| Compound | Space group | Case | Method | Remark | Result | observed |
|---|---|---|---|---|---|---|
| orthorhombic Au1 La4 Li1 O8 | Cmmm | - | r2SCAN | - | mean atomic volume 15 Å³/atom | volume 14.80 Å³/atom (diffraction) |
| tetragonal Ca1 F4 La2 S2 | I4/mmm | - | r2SCAN | - | dNN(Ca–F) 2.39 Å; dNN(La–F) 2.58 Å; dNN(La–S) 2.95 Å | - |
| orthorhombic Ba1 F5 Sb1 | Pbcm | n-type conduction | r²SCAN + SOC | - | maximum PF/τ at 300 K with a Seebeck coefficient of at least 100 μV/K in magnitude 8.7 ×10¹⁰ W/(m K² s) | - |
| Cs3Ta(O2)4 | I-42m | holes | r²SCAN + SOC | The holes are so heavy that they may hop rather than move in bands, which the calculation assumes | maximum power factor divided by relaxation time at 300 K 7.3 ×10¹⁰ W/(m K² s); maximum power factor divided by relaxation time at 600 K 7.1 ×10¹⁰ W/(m K² s); maximum power factor divided by relaxation time at 900 K 6.2 ×10¹⁰ W/(m K² s) | - |
| tetragonal lead titanium oxide | - | n-type conduction | r²SCAN + SOC | - | Seebeck coefficient at 900 K and a carrier concentration of 1e+18 cm⁻³ -706 μV/K; Seebeck coefficient at 900 K and a carrier concentration of 1e+19 cm⁻³ -508 μV/K; Seebeck coefficient at 900 K and a carrier concentration of 1e+20 cm⁻³ -310 μV/K; Seebeck coefficient at 900 K and a carrier concentration of 1e+21 cm⁻³ -119 μV/K | - |
| rhombohedral Ba1 Mg2 O8 P2 | R-3 | n-type conduction | HSE06 + SOC | - | maximum power factor divided by relaxation time at 300 K 2.8 ×10¹⁰ W/(m K² s); maximum power factor divided by relaxation time at 600 K 7.6 ×10¹⁰ W/(m K² s); maximum power factor divided by relaxation time at 900 K 14 ×10¹⁰ W/(m K² s) | - |
| L12-ordered CuAu3 | - | - | r2SCAN | - | average second-order on-site IFC of Cu atoms 44 N/m; average second-order on-site IFC of Au atoms 116 N/m | - |
| CuRuF6 | P-1 | - | r2SCAN | - | enthalpy of formation -1.9 eV atom⁻¹ | - |
| trigonal Mo2 S4 Se2 W1 | P3m1 | - | r²SCAN and r²SCAN+rVV10 | - | ordinary refractive index 3.789; refractive index nc (E ∥ c) 2.304 | - |
| rhombohedral La2 Mg1 O6 Si1 | R-3 | at 600 K | r2SCAN | - | κph 3.1 W/mK; isotopically pure lattice thermal conductivity 3.1 W/mK; lattice contribution to the thermal conductivity with 100 nm grains 2.9 W/mK; phonon thermal diffusivity 0.89 mm²/s; CV/V 3.44 MJ/(m³ K); heat-capacity-weighted relative anharmonic linewidth (% of phonon frequency) 4.9 | - |
| cubic Ca4 O19 Ta6 | I23 | - | r2SCAN | signs depend on the cell's orientation | piezoelectric polarisation per unit strain, e14 -0.86 C m⁻² | - |
| rhombohedral Ag1 Cu1 F6 | R-3 | - | r2SCAN | - | average second-order on-site IFC of Ag atoms 358 N/m; average second-order on-site IFC of Cu atoms 376 N/m; average second-order on-site IFC of F atoms 120 N/m | - |
| spinel zinc thiochromite | Fd-3m | - | r2SCAN | - | wavenumber shift per unit pressure of the highest-lying mode 5.7 cm-1/GPa; γi of the highest-frequency mode 1.41; lowest Grüneisen parameter among modes from 50 cm-1 upward -0.2; K0 96 GPa | bulk modulus 96 GPa (300 K, synchrotron powder XRD in a diamond anvil cell with helium) |
| monoclinic In1 O9 Ta3 | P21/m | - | r2SCAN | has imaginary modes; without LO-TO splitting | highest-frequency Γ mode without LO–TO splitting 962 cm-1 | - |
| Ce3AgSiS7 | P63 | - | r2SCAN | - | total magnetic moment per atom 0.0 Bohr magnetons per atom | - |
| tetragonal Al2 Mg1 Te4 | I-4 | at 300 K | r²SCAN+rVV10 | - | upper cut-off frequency enclosing 50% of the integrated spectral thermal conductivity κ(ω) for 100 nm grains 44 cm-1; upper cut-off frequency enclosing 90% of the integrated spectral thermal conductivity κ(ω) for 100 nm grains 86 cm-1 | - |
| monoclinic Mo1 O6 Sc1 Sr2 | P21/c | - | r²SCAN+U | - | Sr rms displacement from equilibrium along a, ⟨u_a²⟩^(1/2), at 298 K 0.086 Å; rms displacement of Sr along the b axis at 298 K 0.091 Å; r.m.s. amplitude of thermal vibration of Sr along the c-axis at T = 298 K 0.084 Å; Sc rms displacement from equilibrium along a, ⟨u_a²⟩^(1/2), at 298 K 0.061 Å; rms displacement of Sc along the b axis at 298 K 0.062 Å; r.m.s. amplitude of thermal vibration of Sc along the c-axis at T = 298 K 0.061 Å | - |
| orthorhombic Cu3 S2 Se2 V1 | Cmm2 | n-type conduction | r²SCAN + SOC | The undoped crystal's own electrons and holes change the coefficient by 10 μV/K or more up to 10¹⁹ per cm³ at 900 K, and the second set's often at heavier doping and lower temperature too. Those values, of which some even have their sign reversed, hang on the gap, and on giving electrons and holes the same relaxation time. r2SCAN usually makes a gap too narrow. HSE06 gives these bands a gap of 1.77 eV | maximum power factor divided by relaxation time at 300 K 14 ×10¹⁰ W/(m K² s); maximum power factor divided by relaxation time at 600 K 25 ×10¹⁰ W/(m K² s); maximum power factor divided by relaxation time at 900 K 29 ×10¹⁰ W/(m K² s) | - |
| monoclinic Ge1 Sc2 Te4 | C2/m | - | HSE06 + SOC | - | ratio of electrical conductivity to relaxation time at 300 K without doping 5.5e-06 ×10¹⁸ per Ω m s; ratio of electrical conductivity to relaxation time at 600 K without doping 0.011 ×10¹⁸ per Ω m s; ratio of electrical conductivity to relaxation time at 900 K without doping 0.18 ×10¹⁸ per Ω m s | - |
| triclinic F5 O7 V4 | P1 | - | r²SCAN+U | - | total magnetic moment per atom 0.0 Bohr magnetons per atom | - |
| Pt2VS6 | P-1 | - | r²SCAN+rVV10 | without LO-TO splitting | highest-frequency Γ mode without LO–TO splitting 405 cm-1 | - |
| orthorhombic barium gallate | Cmc21 | - | r2SCAN | - | Ba rms displacement from equilibrium along a, ⟨u_a²⟩^(1/2), at 298 K 0.086 Å; rms displacement of Ba along the b axis at 298 K 0.089 Å; r.m.s. amplitude of thermal vibration of Ba along the c-axis at T = 298 K 0.099 Å; Ga rms displacement from equilibrium along a, ⟨u_a²⟩^(1/2), at 298 K 0.082 Å; rms displacement of Ga along the b axis at 298 K 0.074 Å; r.m.s. amplitude of thermal vibration of Ga along the c-axis at T = 298 K 0.077 Å | - |
| HfF4 | C2/c | - | r2SCAN | - | vibrational frequency with the highest IR intensity 502 cm-1; integrated IR intensity (strongest peak) 316 km/mol; total infrared intensity 2035 km/mol; frequency of the highest polar LO mode 688 cm-1 | - |
| SrBiO2I | Cmcm | electrons | HSE06 + SOC | - | maximum power factor divided by relaxation time at 300 K 10 ×10¹⁰ W/(m K² s); maximum power factor divided by relaxation time at 600 K 19 ×10¹⁰ W/(m K² s); maximum power factor divided by relaxation time at 900 K 28 ×10¹⁰ W/(m K² s) | - |